Calculated properties

| compound | symmetry | method | result | expt. |
|---|---|---|---|---|
| Re | Pm-3n | TM | V/N 14.8 Å³ per atom | Re (P63/mmc): volume = 14.71 Å³/atom (diffraction) |
| MoNb3C2N2 | P4/mmm | HSE06 | electronic DOS in a window of about ±0.2 eV centered on the Fermi energy 0.424 states/eV per atom | - |
| ordered CoPSe0.25S0.75 | R3 | PET-OMat-S+D3(BJ) (machine-learned potential) | transverse acoustic velocity vT in polycrystalline form 4.645 km s⁻¹; θD^el 647.6 K | - |
| ordered Mg0.75Zn0.25Se0.25Te0.75 | R3m | PBEsol | lowest ω_opt(Γ) (< 0 if imaginary) 27.21 cm^-1 | - |